Simulation summary

DFT (LDA) predicts that TiSeTe in P6̄m2, No. 187 (remark: doubtful: it includes the strain energy of another functional's geometry) has a formation enthalpy of -0.78 eV per atom. PET-OMat-S+D3(BJ) (machine-learned potential) predicts that ZnCdIn4Se8 in C2 has a wavenumber of the lowest-lying optical phonon at the Brillouin zone centre (negative if imaginary) of 30.35 cm⁻¹. DFT-r2SCAN predicts that PdPtNi₂Si₄ in Pm, No. 6 (uniaxial [010] strain of +4.5%) has a lattice parameter along the a axis of 5.301 Å, a cell length b of 3.597 Å, a unit-cell edge length c of 5.731 Å, a ρ_calc of 8.073 g/cm^3, an average nearest-neighbor distance of 2.351 Å and a shortest center-to-vertex distance in the Si coordination polyhedron of 2.339 Å. PBEsol+D3(BJ) predicts that Al₄S₃Se₃ in P2/m, No. 10 (uniaxial [100] strain of +0.75%) has a calculated Eg (direct) of 0.618 eV. RPBE gives Hf₂ZrC₂N in P3m1, No. 156 ((0001) plane strained biaxially by +2.4%, remaining dimensions unchanged) a density of states within about 0.2 eV of the Fermi energy of 0.176 states/eV per atom. revPBE gives Al₂PAs in F4̄3m, No. 216 (remark: doubtful: it includes the strain energy of another functional's geometry) a formation enthalpy of -0.55 eV per atom. SevenNet-l3i5 (machine-learned potential) predicts that RuFeS₄ in P2/m, No. 10 has a mean atomic volume of 14.5 Å³ per atom. MACE-MPA-0 (machine-learned potential) predicts that Ag2PbAsI in P3m1 (remark: without LO-TO splitting) has a highest Γ-point phonon frequency of 170 cm⁻¹. DFT-HSE06 gives HfSnS₄ in P3̄m1, No. 164 a calculated Eg (direct) of 2.461 eV. PET-OMAD-S (machine-learned potential) predicts that Sn₃Si in P4̄m2, No. 115 has a mean atomic volume of 30.6 Å³ per atom. MACE-MPA-0 (machine-learned potential) predicts that rock-salt silver(I) bromide in Fm3̄m, No. 225 has a mean atomic volume of 25.0 Å³ per atom. In experiments on AgBr (Fm-3m), the volume is 24.07 Å³/atom (diffraction). r²SCAN+rVV10 predicts that MnSO4 in Cmcm (spins ferromagnetic) has a largest atomic spin magnetic moment of 4.597 μB. Experiment gives MnSO4 (orthorhombic, Cmcm) an ordered moment of 4.8 μB (for Mn, 4.2 K). MACE-MPA-0 (machine-learned potential) gives LiAl₇ in P6̄m2, No. 187 a bulk modulus of 67 GPa. WC predicts that NbNiSi4 in Amm2 (at 4 GPa) has a density of states within about 0.2 eV of the Fermi energy of 0.521 states/eV per atom. PET-MAD-S 1.6 (machine-learned potential) predicts that chalcopyrite copper gallium disulfide in I4̄2d, No. 122 has a mean atomic volume of 18.6 Å³ per atom. As measured, it has a volume of 18.72 Å³/atom (diffraction). DFT-PBE predicts that Zr2SiN4 in I-42d has a mean atomic volume of 12.8 Å³ per atom. PET-OMAD-S (machine-learned potential) predicts that Hf3ZrN4 in C2/c has a transverse elastic wave velocity in the polycrystal of 3.473 km s⁻¹ and a Debye temperature (elastic) of 509.5 K. DFT-PBEsol gives an isolated sheet of AgBiCl₄ a conduction band minimum below the vacuum level of 4.58 eV. DFT-r2SCAN gives hexagonal close-packed aluminum ((0001) plane strained biaxially by -0.5%) a wavenumber of the lowest-lying optical phonon at the Brillouin zone centre (negative if imaginary) of 160.5 cm⁻¹. DFT-PBE gives InSc₃O₆ in R3, No. 146 ((0001) plane strained biaxially by +2%, remaining dimensions unchanged) an average nearest-neighbor distance of 2.120 Å, a shortest center-to-vertex distance in the Sc coordination polyhedron of 2.111 Å and a d_max from Sc to its first coordination shell of 2.250 Å. HSE06@PBE predicts that Ag₂TaNbO₆ in R3, No. 146 ((0001) plane strained biaxially by +1.5%) has a calculated Eg (direct) of 3.899 eV. DFT-PBE predicts that zinc-blende InAs in F-43m (+2% biaxial strain in the (110) plane) has a ρ_calc of 5.214 g/cm^3, an average nearest-neighbor distance of 2.687 Å, a shortest center-to-vertex distance in the In coordination polyhedron of 2.687 Å, a d_max from In to its first coordination shell of 2.710 Å and an out-of-plane strain normal to (110) of -1.259 %. As measured, unstrained InAs (F-43m) has a density of 5.66 g/cm³ (given as specific gravity). DFT-r2SCAN predicts that Sc₂YInO₆ in R3, No. 146 has a lattice parameter along the a axis of 5.498 Å, a unit-cell edge length c of 14.49 Å, a ρ_calc of 5.116 g/cm^3, an average nearest-neighbor distance of 2.094 Å, a shortest center-to-vertex distance in the Sc coordination polyhedron of 2.062 Å and a d_max from Sc to its first coordination shell of 2.211 Å. AM05 gives rock-salt barium selenide (P = 2 GPa) a calculated Eg (direct) of 2.029 eV. In experiments on BaSe (NaCl structure, Fm-3m) at ambient pressure, the smallest direct gap is 3.66 eV (2 K, at X).